Computed values

With DFT-r2SCAN, we obtain for NbVN2 (Pmm2) (+0.75% biaxial strain in the (001) plane) a volume of 10 Å³ per atom.

Calculations on anti-NiAs-type niobium(III) nitride (+2% uniaxial strain along [0001]) with MACE-MPA-0 (machine-learned potential) yield a volume of 11 Å³ per atom. Measurements on unstrained NbN (P63/mmc) find a volume of 10.55 Å³/atom (diffraction).

With PET-OMat-S (machine-learned potential), we obtain for ferruccite (sodium borofluoride) (-1% biaxial strain in the (001) plane) a volume of 12 Å³ per atom. As measured, unstrained NaBF4 (Cmcm) has a volume of 12.11 Å³/atom (diffraction).

Calculations on Ba2ZrTiO6 (Pmm2) with MACE-MPA-0 (machine-learned potential) yield a volume of 15 Å³ per atom.

Calculations on ordered W0.75Mo0.25Se2 (#44) (+1% biaxial strain in the (010) plane) with PET-MAD-S 1.6+D3(BJ) (machine-learned potential) yield a volume of 21 Å³ per atom.

Calculations on ordered In0.5Ga0.5P0.5Sb0.5 (#8) with SevenNet-l3i5 (machine-learned potential) yield a volume of 28 Å³ per atom.

Calculations on NaYZr2O6 (Pmm2) with SevenNet-l3i5 (machine-learned potential) yield a volume of 15 Å³ per atom.

With DFT (LDA), we obtain for Al1 P3 Sc2 (#187) (at 2.5 GPa) a volume of 17 Å³ per atom.

With DFT-PBE, we obtain for titanium(III) nitride (TiN) a volume of 10 Å³ per atom. In the lab, it shows a volume of 9.49 Å³/atom (diffraction).

With DFT (LDA), we obtain for ordered FeNi2Ge0.5Si0.5 (#123) (+1% biaxial strain in the (001) plane) a volume of 11 Å³ per atom.

Calculations on hexagonal zinc monoselenide with Stillinger-Weber (force field) yield a volume of 23 Å³ per atom. Experiment gives ZnSe (P63mc) a volume of 22.39 Å³/atom (diffraction).

With PBE+D3, we obtain for Cl4 Cu1 In1 (#65) (at 6 GPa) a volume of 21 Å³ per atom.

Calculations on Nb1 O5 Ta1 (#31) with PET-OMAD-S (machine-learned potential) yield a volume of 14 Å³ per atom.

With DFT-PBEsol, we obtain for NiAuIn (P3m1) a volume of 16 Å³ per atom.

Calculations on SnGeSc4Te8 (C222) (+1% biaxial strain in the (001) plane) with DFT-PBE yield a volume of 31 Å³ per atom.

Calculations on Co1 Ni1 Si4 (#123) with DFT-PBE yield a volume of 13 Å³ per atom.